Crystal, Space group, Case, experiment, Functional, Remark, Result
zinc blende Al0.67Sc0.33N doped with 2.08% Lu on the cation sites, -, "zero external stress, random alloy modelled by one Al31Sc16LuN48 SQS", -, PBEsol, not checked against measurements, lattice parameter a 4.547 Å
layered Ruddlesden-Popper perovskite Sr2HfO4, -, "epitaxial (001) film at 0% misfit strain, P42/ncm symmetry, axes referred to the undistorted Ruddlesden-Popper cell, a ≤ b", -, PBEsol, not checked against measurements, lattice parameter a 4.111 Å; b lattice parameter 4.111 Å; lattice parameter c 12.450 Å; cell volume divided by the number of formula units 105.20 Å3; avg. ∠M–X–M (X = anion linking MX₆ octahedra) 170.1 deg
CaZn2Al2, I4/mmm, -, "a = 4.127, c = 11.671 Å", PBEsol, -, lattice parameter a 4.0759 Å; lattice parameter c 11.2444 Å
wurtzite ZnO with 8.33% Li and 8.33% Ga on the cation sublattice, -, "zero external stress, random alloy modelled by one Zn40Li4Ga4O48 SQS", -, r2SCAN, not checked against measurements, lattice parameter a 3.228 Å; lattice constant c 5.177 Å
rocksalt-structured ZnO with substitutional Ca at a cation fraction of 50%, -, "zero external stress, random alloy modelled by one Zn24Ca24O48 SQS", -, r2SCAN+rVV10, not checked against measurements, lattice parameter a 4.543 Å
LuCu4Al8 intermetallic, I4/mmm, -, -, r2SCAN, -, lattice parameter a 8.710 Å; lattice parameter c 5.061 Å
"In-doped layered hexagonal GaN (33.3% of cation sites, layers held flat)", -, "epitaxial constraint: wurtzite-phase (0001), biaxial strain -1%, single quasirandom configuration, Ga32In16N48", -, LDA, not checked against measurements, lattice parameter a 3.235 Å; lattice constant c 5.413 Å
"layered Y-doped Pca2₁ ZrO2, Y on 12.5% of cation sites filling adjacent cation planes ⊥ b in turn, with compensating vacancies on 3.12% of O sites", -, fully relaxed Zr28Y4O62 supercell, -, LDA, the polar phase is strongly distorted, lattice parameter a 5.182 Å; unit-cell parameter b 5.077 Å; lattice constant c 5.072 Å